* TiGe2O6 (C2, monoclinic): PBEsol volume 15.2 Å³ per atom
* L12 PtNi3 (Pm-3m): MEAM (force field) volume 12.0 Å³ per atom
* TlGaSSe (P3m1): SevenNet-0+D3(BJ) (machine-learned potential) volume 25.3 Å³ per atom
* Al4AsP3 (Pm-3m): PBE volume 16.9 Å³ per atom
* LiInAg6O4 (R-3m): r2SCAN volume 18.0 Å³ per atom
* quaternary Heusler MnFeCoSi: PET-OMat-S (machine-learned potential) volume 11.0 Å³ per atom
* In4Ga2AsP2Sb3 (P1, triclinic): PBEsol volume 28.1 Å³ per atom
* ZrOS (P213): PBE volume 15.8 Å³ per atom [experimental value: volume 15.40 Å³/atom (diffraction)]